First-principles data

[MACE-MPA-0 (machine-learned potential)] CsCl-type TlBr [Pm-3m, #221]: volume = 34.1 Å³ per atom; vs lab value: volume 31.52 Å³/atom (diffraction)
[PBEsol] Cs2AgInBr6 [P4/mmm, #123]: volume = 32.9 Å³ per atom
[r2SCAN] TaNb3S8 [Cmmm, #65]: volume = 20.4 Å³ per atom
[PBEsol] CoNiGeSi [P21, #4], +2% biaxial strain parallel to (001): volume = 11.8 Å³ per atom
[PBE] cubic K3Sb [Fm-3m, #225], under 4 GPa: volume = 32.2 Å³ per atom; vs lab value: K3Sb (Fm-3m) at ambient pressure: volume 38.29 Å³/atom (diffraction)
[PBEsol] Na4Mn4PAs3 [Pmm2], spins ferromagnetic: volume = 17.2 Å³ per atom
[vdW-DF-C09] δ2-MoN: volume = 10.0 Å³ per atom; vs lab value: MoN (P63mc): volume 10.01 Å³/atom (diffraction)
[GFN1-xTB (tight binding)] SiSn [Pm-3m, #221]: volume = 17.2 Å³ per atom
[PBE+U] Cs2EuAs5 [Cmc21, #36]: volume = 34.0 Å³ per atom
[MACE-MPA-0 (machine-learned potential)] TaNb3N4 [P-6m2, #187], +1% biaxial strain parallel to (10-10): volume = 11.0 Å³ per atom
[SevenNet-l3i5 (machine-learned potential)] Hf3Al3C5 [P63/mmc, #194]: volume = 12.0 Å³ per atom
[PBE] InGaPAs [P3m1, #156], +3% biaxial strain parallel to (0001): volume = 26.3 Å³ per atom
[PBEsol] CdAs2 [I4122, #98]: volume = 24.7 Å³ per atom
[rev-vdW-DF2] TaMo3Te8 [P-6m2]: volume = 25.7 Å³ per atom
[MACE-MPA-0 (machine-learned potential)] xenotime YPO4: volume = 12.4 Å³ per atom; vs lab value: volume 11.94 Å³/atom (diffraction)
[PBE] Cu3Au-type ScIr3: volume = 15.3 Å³ per atom